DFT results

trigonal CdZn₂S₂Te [P3m1] was studied in DD-PBE0, where its computed largest eigenvalue gap in the neighborhood of the Fermi level equals 1.270 eV and its computed E_gap (HOMO-LUMO) equals 1.270 eV.

Within rev-vdW-DF2, neutral interstitial Se in trigonal In₂SeS [P3m1] (36-atom cell) is found to have a computed largest eigenvalue gap in the neighborhood of the Fermi level of 0.375 eV and a computed E_gap (HOMO-LUMO) of 0.375 eV.

Within MGGAC, a neutral I monovacancy in monoclinic Ag₂H₂OFI [P2₁] (28-atom cell) (remark: doubtful) is found to have a computed largest eigenvalue gap in the neighborhood of the Fermi level of 0.920 eV.

Within DFT-PBEsol, a neutral Pd monovacancy in orthorhombic Rb₂PdSSe [Imm2] (35-atom cell) is found to have a computed largest eigenvalue gap in the neighborhood of the Fermi level of 0.657 eV and a computed E_gap (HOMO-LUMO) of 0.333 eV.

NiAs-type magnesium telluride was studied in AM05, where its computed largest eigenvalue gap in the neighborhood of the Fermi level equals 0.841 eV and its computed E_gap (HOMO-LUMO) equals 0.841 eV. Experimentally, MgTe (F-43m) has a band gap of 3.6 eV.

Within r2SCAN+rVV10, Se substituting for S (site 3 of 5) in trigonal ZrTi₄S₁₀ [P-3m1] (1 in 30) is found to have a computed largest eigenvalue gap in the neighborhood of the Fermi level of 0.222 eV and a computed E_gap (HOMO-LUMO) of 0.222 eV.

Within hybrid DFT (HSE06), S substituting for Cl (site 1 of 2) in trigonal Li₆NCl₃ [P-3m1] (1 in 12) (remark: doubtful) is found to have a computed largest eigenvalue gap in the neighborhood of the Fermi level of 3.689 eV, a total spin moment per cell of 0.000 μ_B and a max. atomic spin moment ms of 0.000 μ_B.

C substituting for O (next to 3 Al and 1 Ti) in beta-aluminum titanate (1 in 30) was studied in rev-vdW-DF2+U, where its computed largest eigenvalue gap in the neighborhood of the Fermi level equals 1.115 eV and its computed E_gap (HOMO-LUMO) equals 1.115 eV.

Within DFT-PBEsol, Sc substituting for Hf in tetragonal HfSnO₄ [I-4m2] (1 in 5) is found to have a computed largest eigenvalue gap in the neighborhood of the Fermi level of 3.113 eV and a computed E_gap (HOMO-LUMO) of 0.000 eV.

Within hybrid DFT (HSE06), zircon-type hafnium silicate is found to have a computed largest eigenvalue gap in the neighborhood of the Fermi level of 7.206 eV and a computed E_gap (HOMO-LUMO) of 7.206 eV. Experimentally, HfSiO4 (amorphous) has a band gap of 6.0 eV.

Within DFT (r2SCAN), tetragonal bismuth tungstate [P4₂/mnm] is found to have a computed largest eigenvalue gap in the neighborhood of the Fermi level of 1.767 eV and a computed E_gap (HOMO-LUMO) of 1.767 eV.

Within DFT (r2SCAN), Sb substituting for Se (site 1 of 2) in monoclinic Ag₂Ga₂Se₃Te [C2] (1 in 12) is found to have a computed largest eigenvalue gap in the neighborhood of the Fermi level of 0.406 eV and a computed E_gap (HOMO-LUMO) of 0.000 eV.

Within hybrid DFT (HSE06), Y2TaNbO8 [P1] is found to have a computed largest eigenvalue gap in the neighborhood of the Fermi level of 5.080 eV and a computed E_gap (HOMO-LUMO) of 5.080 eV.

Within DFT-PBEsol, Rh substituting for Al in chalcopyrite silver aluminum sulfide [I-42d] (1 in 8) is found to have a computed largest eigenvalue gap in the neighborhood of the Fermi level of 0.474 eV and a computed E_gap (HOMO-LUMO) of 0.000 eV. In experiments on AgAlS2 (I-42d), the band gap is 3.19 eV (the energy of the direct band-edge exciton, at 300 K, by thermoreflectance spectroscopy, on a single crystal).

N substituting for O (next to 1 Be) in monoclinic K₂BeO₂ [P2₁/c] (1 in 16) was studied in hybrid DFT (HSE06) (remark: doubtful), where its computed largest eigenvalue gap in the neighborhood of the Fermi level equals 2.870 eV.

hexagonal calcium oxide [P6₃/mmc] was studied in DFT (r2SCAN), where its computed largest eigenvalue gap in the neighborhood of the Fermi level equals 3.632 eV and its computed E_gap (HOMO-LUMO) equals 3.632 eV. When CaO (Fm-3m) is measured, the band gap is 7.03 eV.